DFT results

[LDA] In2Ga2P3As (space group Amm2): average electron effective mass = 0.05 mₑ
[PBEsol] YLuTa2O8 (space group P2), substitutional Ti on the Ta site (Ti_{Ta}) (site 2 of 2), 1 in 4: total spin moment ms of the cell = 0.944 μ_B, maximum site-projected spin moment = 0.109 μ_B
[r2SCAN] LiGa (space group Fd-3m): unit-cell parameter a = 6.167 angstrom [experiment: a = 6.208 Å (NaTl type (B32))]
[PET-OMAD-S (machine-learned potential)] CdAs2 (space group I4122), neutral H interstitial (H_{i}), 24-atom cell, As-rich: energy of formation = 0.75 eV
[PBE] CaGaAl2As (space group P3m1): mean atomic volume = 22.4 A^3/atom
[PBE] perovskite RbMnF3 (space group Pm-3m): unit-cell parameter a = 4.287 angstrom [experiment: a = 4.25 Å]
[PW91] wurtzite MgSe(11-20) surface (space group P63mc), 4.2 Å film: E_surf = 0.41 J/m^2
[PBEsol] Pt7Au (space group Fm-3m), substitutional Pd on the Pt site (Pd_{Pt}) (next to 2 Au and 10 Pt), 14.3% Pd (remark: doubtful): DOS within ~0.4 eV of EF = 1.309 states/eV per atom